Benchmark for β-Cu2HgI4

Lattice constant a. Measurements give 6.078 Å (β), 6.067 Å (298 K, powder neutron diffraction), 6.09 Å (β (low-temperature, tetragonal), X-ray diffraction) and 6.07 Å (powder). Calculations give 6.087 Å with r2SCAN, 6.156 Å with PBE and 6.177 Å with HSE06.

Lattice constant c. Measurements give 12.15 Å (powder) and 12.254 Å (β). Calculations give 12.62 Å with HSE06, 12.91 Å with PBE and 12.62 Å with r2SCAN.

Volume. Measurements give 32.45 Å³/atom (diffraction). Calculations give 31.88 Å³/atom with PET-OMAD-S (machine-learned potential), 31.45 Å³/atom with PET-OMat-S+D3(BJ) (machine-learned potential), 31.68 Å³/atom with TM, 30.27 Å³/atom with LDA, 32.12 Å³/atom with HSEsol, 33.4 Å³/atom with r2SCAN, 34.95 Å³/atom with PBE, 32.15 Å³/atom with MACE-MPA-0+D3(BJ) (machine-learned potential), 33.48 Å³/atom with GFN1-xTB (tight binding), 34.35 Å³/atom with HSE06, 35.38 Å³/atom with MACE-MPA-0 (machine-learned potential), 33.13 Å³/atom with PET-MAD-S 1.6 (machine-learned potential), 31.71 Å³/atom with PBEsol and 32.07 Å³/atom with r2SCAN+rVV10.

Density. In the lab it is 6.116 g/cm³ (tetragonal (red)) and 6.009 g/cm³. Calculations give 5.933 g/cm³ with r2SCAN, 5.669 g/cm³ with PBE, 6.17 g/cm³ with HSEsol, 6.08 g/cm³ with r2SCAN+D4, 6.18 g/cm³ with r2SCAN+rVV10, 5.761 g/cm³ with HSE06 and 6.39 g/cm³ with HSE06+D3.